DFT results

Calculations on the (110) surface of Sc2Ta2GaAs [F222] (9.1 Å film) with DFT (r2SCAN) yield a work function of 3.70 eV.

Calculations on a (11-20)-oriented surface of TiNbAlC [P-3m1] (7.7 Å film) with DFT (PBEsol) yield an electronic DOS in a window of about ±0.2 eV centered on the Fermi energy of 0.662 states/eV per atom.

With DFT (r2SCAN), we obtain for the (110) surface of tetragonal LaVO4 [I41/amd] (7.9 Å film) a computed band gap E_g of 3.27 eV. Experimentally, bulk LaVO4 (monoclinic monazite, P21/c) has a band gap of 3.5 eV (powder).

With DFT (LDA), we obtain for MoCr₂Ge₆ [C222] (remark: doubtful: the gap is so narrow that the bands may be crossed or inverted) a computed band gap E_g of 0.04 eV.

Calculations on a neutral Te-on-Se antisite (Te_Se) (site 2 of 2) in Zn₃SeTe₂ [P3m1] (36-atom cell, from the pure elements) with PET-OMat-S (machine-learned potential) yield a ΔE_f of 0.36 eV.

Calculations on lambda-Fe₂W with DFT (PBEsol) (remark: doubtful) yield an electronic DOS in a window of about ±0.4 eV centered on the Fermi energy of 1.177 states/eV per atom, a spin polarisation near the Fermi level of 6.09 % and a maximum local spin moment of 0.998 Bohr magnetons.

Calculations on a (1 0 0)-oriented surface of Cu₂As [P4/nmm] (9.4 Å film) with DFT (r2SCAN) yield an electronic DOS in a window of about ±0.2 eV centered on the Fermi energy of 0.300 states/eV per atom.

Calculations on a (11-20)-oriented surface of InAl₂Sb₃ [P3m1] (6.7 Å film) with HSE06@PBE yield an electron affinity χ of 4.47 eV.

Calculations on a neutral Ag vacancy (site 2 of 3) in Au3Ag5 [P-6m2] (24-atom cell, Ag-rich) with DFT (r2SCAN) (remark: doubtful: it includes the strain energy of another functional's geometry) yield a ΔE_f of 0.80 eV.

With DFT (LDA), we obtain for InGaAl2O6 [Cm] (remark: doubtful: it includes the strain energy of another functional's geometry) a formation energy from the elements of -2.60 eV/atom.

Calculations on In₂GaAlAs₃N [Pm] with DFT (PBE) yield a computed band gap E_g of 0.00 eV.

With MACE-MPA-0 (machine-learned potential), we obtain for S substituting for As (S_As) (site 2 of 5) in In₄Ga₂PAs₅ [P3m1] (1 in 15) a substitution energy E_sub of -0.33 eV.

Calculations on a (11-20)-oriented surface of WC-type NbN [P-6m2] (5.9 Å film) with DFT (PBEsol) (remark: doubtful: it includes the strain energy of another functional's geometry) yield a surface energy per unit area of 3.14 J m⁻².

With DFT (PBE), we obtain for Ag substituting for Ge (Ag_Ge) in rutile GeO₂ [P4₂/mnm] (under -2% of biaxial strain in the (001) plane, 1 in 8) (remark: doubtful: the moment doesn't fit the electron count, so bands are partly filled on this k-mesh) a computed energy gap between occupied and unoccupied states of 0.000 eV.

Calculations on HfZrNb2O8 [I-42m] with DFT (LDA) (remark: doubtful: it includes the strain energy of another functional's geometry) yield a formation energy from the elements of -3.30 eV/atom.

With DFT (r2SCAN), we obtain for the (010) surface of Ga3Sb2P [Imm2] (18.7 Å film) an ionization potential of 4.73 eV.

With DFT (PBE), we obtain for ErTlSeTe [R3m] (remark: doubtful) a cell length c of 23.68 Å.

With PW91, we obtain for MgPb [P4/mmm] an electronic DOS in a window of about ±0.2 eV centered on the Fermi energy of 0.449 states/eV per atom and a mean Fermi velocity ⟨v_F⟩ of 11.91 10⁵ m/s.

Calculations on PbGeO₃ [R-3c] with hybrid DFT (HSE06) yield a computed maximum gap around the Fermi energy of 0.916 eV and a computed energy gap between occupied and unoccupied states of 0.916 eV. Experiment gives PbGeO3 (phase not stated) an optical gap of 3.94 eV (powder, nanostructure, flower-like microstructures of nanorods 100-300 nm wide, optical absorption edge).

Calculations on a sheet of GeSb2Se2Te2 [R3m] (1 layer) with rVV10 (remark: doubtful) yield an ionization potential of 5.25 eV.

Calculations on SnSi₇C₈ [F-43m] with DFT (PBE) yield a volume of 11.1 Å3/atom.

Calculations on Zn substituting for In (site 2 of 2) in InB2N3 [P3m1] (1 in 8) with DFT (PBEsol) yield a lattice parameter a of 2.818 Å, a cell length c of 14.77 Å, a ⟨d_NN⟩ (dopant site, 4-fold coordination) of 1.961 Å and an atomic volume change ΔΩ/Ω_0 of -2.207 %.

Calculations on a (10-10)-oriented surface of YPtGa [P-62m] (12.6 Å film) with DFT (PBEsol) yield a surface energy per unit area of 1.65 J m⁻².

Calculations on a (1 1 0)-oriented surface of MoGeSi [I4mm] (6.9 Å film) with DFT (PBEsol) yield an average nearest-neighbor distance ⟨d_NN⟩ of 2.566 Å, a distance between the top and bottom atomic planes of the slab of 4.825 Å and a separation of the closest pair of atoms of 2.512 Å.

Calculations on the (110) surface of TiNbGe4 [F222] (4.3 Å film) with DFT (r2SCAN) yield a computed band gap E_g of 0.00 eV.

With PBE+D3(BJ), we obtain for CdZnCl₂Br₂ [Cm] a hole effective mass (harmonic mean over directions) of 1.133 m_0.

With DFT (PBEsol), we obtain for a (0001)-oriented surface of hexagonal LaCl₃ (4.3 Å film) an average nearest-neighbor distance ⟨d_NN⟩ of 2.774 Å, a distance between the top and bottom atomic planes of the slab of 3.085 Å and a separation of the closest pair of atoms of 2.774 Å.

With DFT (PBEsol), we obtain for N substituting for O (N_O) (4-fold site) in CdSnO₃ [R32] (8.33% N) a lattice parameter a of 5.578 Å, a cell length c of 14.51 Å, a ⟨d_NN⟩ (dopant site, 4-fold coordination) of 2.170 Å and an atomic volume change ΔΩ/Ω_0 of 0.548 %.

With HSE06@PBE, we obtain for a freestanding sheet of GeAsSe [Pnna] (1 layer) an ionization potential of 6.19 eV.

With DFT (PBE), we obtain for a (11-20)-oriented surface of Ti₄CrFe₂Ni [R3m] (6.3 Å film) (remark: doubtful) an average nearest-neighbor distance ⟨d_NN⟩ of 2.478 Å, a distance between the top and bottom atomic planes of the slab of 4.256 Å and a separation of the closest pair of atoms of 2.396 Å.

With HSEsol, we obtain for Cd substituting for Ga (Cd_Ga) in InGaO₃ [P6₃/mmc] (1 in 6) a computed maximum gap around the Fermi energy of 1.935 eV, a computed energy gap between occupied and unoccupied states of 0.750 eV, a total spin magnetic moment of the cell of 1 Bohr magnetons and a maximum local spin moment of 0.238 Bohr magnetons. As measured, undoped InGaO3 (β-Ga2O3 type, C2/m) has a band gap of 3.3 eV (approximate).

With MACE-MPA-0 (machine-learned potential), we obtain for HfMoO₅ [Pmc2₁] a Hill shear modulus of 14.10 GPa, an E_VRH of 35.79 GPa, a highest zone-center phonon frequency of the computed cell of 950.6 1/cm, a ν_H of 0.270, a longitudinal sound speed in the polycrystalline material of 3.121 km s⁻¹ and a transverse elastic wave velocity in the polycrystal of 1.753 km s⁻¹.